TmNiO3 (P21/c): calculated and measured properties

Volume
- calculated, r2SCAN+U: 10.26 Å³/atom
- expt.: 10.44 Å³/atom (diffraction)